Task: estimate the PET-OMAD-S (machine-learned potential) result for ordered InP₀.₅Sb₀.₅ (space group P-4m2, #115).
Answer: cell volume per atom 29.7 Å³ per atom

Q: What does PBE give for TiZrHfSiO₈ (space group I-4m2, #119) ((110) in-plane biaxial strain of +2%)?
A: The average electron effective mass is 1.71 m_e.

Task: estimate the HSE06 result for Au2BiScO4 (space group P-3m1) (-0.75% biaxial strain in the (0001) plane).
Answer: calculated direct band gap 2.797 eV

Q: What does GW (G0W0@PBE) give for gallium mononitride (GaN) (pressure: 4 GPa)?
A: The calculated E_gap is 3.09 eV.
Measurements on GaN (wurtzite, P63mc) at ambient pressure find a band gap of 3.4 eV (optical).